Experiment gives unstrained CaGeLi2O4 (I-42m) a volume of 10.89 Å³/atom (diffraction). At the rigid-ion Morse (force field) level, CaGeLi$_{2}$O$_{4}$ (I-42m) (-1.5% (001) biaxial strain) shows an atomic volume of 11.0 Å³/atom.

When unstrained CFKO3Sr (P-6m2) is measured, the volume is 16.07 Å³/atom (293 K, diffraction). According to PET-OMat-S+D3(BJ) (machine-learned potential), CFKO$_{3}$Sr (P-6m2) (-1% (0001) biaxial strain) has an atomic volume of 16.0 Å³/atom.

Measurements on AlH3 (Pnnm) find a volume of 9.52 Å³/atom (293 K, diffraction). According to DFT-PBE, alpha-alane (AlH$_{3}$) has an atomic volume of 8.6 Å³/atom.

At the optB88-vdW level, CS$_{2}$Ti$_{2}$ (I4/mmm) shows an atomic volume of 17.7 Å³/atom.

Measurements on GaP (F-43m) find a volume of 20.24 Å³/atom (diffraction). At the GFN1-xTB (tight binding) level, NaCl-type GaP shows an atomic volume of 18.6 Å³/atom.

Experiment gives Se2W (P63/mmc) a volume of 20.15 Å³/atom (diffraction). At the DFT (LDA) level, 2H-Se$_{2}$W shows an atomic volume of 19.5 Å³/atom.

At the PET-MAD-S 1.6 (machine-learned potential) level, HfMo3N4 (P-3m1) shows an atomic volume of 10.5 Å³/atom.

In experiments on unstrained BP (F-43m), the volume is 11.68 Å³/atom (diffraction). According to DFT (LDA), wurtzite BP (+3% uniaxial strain parallel to [11-20]) has an atomic volume of 11.6 Å³/atom.

At the DFT-PBE level, CdSiZn (P-6m2) (pressurized to 8 GPa) shows an atomic volume of 17.3 Å³/atom.

As measured, SeTl (I4/mcm) has a volume of 28.02 Å³/atom (diffraction). At the DFT (LDA) level, tetragonal SeTl shows an atomic volume of 26.1 Å³/atom.

According to SevenNet-l3i5 (machine-learned potential), IrNiSi (F-43m) has an atomic volume of 13.8 Å³/atom.

At the DFT-PBEsol level, I$_{3}$P$_{3}$Sb$_{4}$ (Pm) (pressurized to 4 GPa) shows an atomic volume of 25.7 Å³/atom.

At the DFT-PBEsol level, HfN$_{6}$Ti$_{2}$V$_{3}$ (C2/m) (-2% uniaxial strain parallel to [001]) shows an atomic volume of 9.1 Å³/atom.

At the DFT-PBEsol level, AgInSTe (I2$_{1}$2$_{1}$2$_{1}$) (-1.5% uniaxial strain parallel to [010]) shows an atomic volume of 28.0 Å³/atom.

According to SevenNet-l3i5 (machine-learned potential), Cu2InGaO4 (P-3m1) has an atomic volume of 12.7 Å³/atom.

At the DFT-PBEsol level, B$_{4}$CoCrNi$_{2}$ (Pm) (-0.75% (001) biaxial strain) shows an atomic volume of 7.8 Å³/atom.

At the PET-OMat-S (machine-learned potential) level, Co$_{2}$FeSn$_{3}$ (Cmmm) (-1% uniaxial strain parallel to [100]) shows an atomic volume of 17.5 Å³/atom.

At the rev-vdW-DF2 level, Al$_{3}$Y (Fm-3m) shows an atomic volume of 20.3 Å³/atom.

At the DFT-PBE level, AlGe$_{2}$O$_{6}$Ta (Fm-3m) (pressurized to 2 GPa) shows an atomic volume of 11.5 Å³/atom.

According to DFT-PBE, Pd2Ni2SiGe3 (Pm) has an atomic volume of 14.8 Å³/atom.

At the MACE-MPA-0 (machine-learned potential) level, BiRuO3 (R3m) shows an atomic volume of 13.5 Å³/atom.

According to DFT-PBE, Ge$_{7}$Si$_{5}$ (P3m1) has an atomic volume of 22.2 Å³/atom.

At the DFT-PBE level, Ir$_{2}$RuW (Pmm2) (-1% uniaxial strain parallel to [001]) shows an atomic volume of 14.5 Å³/atom.

According to rev-vdW-DF2, As$_{2}$B$_{3}$GaN$_{2}$ (Pmm2) has an atomic volume of 14.0 Å³/atom.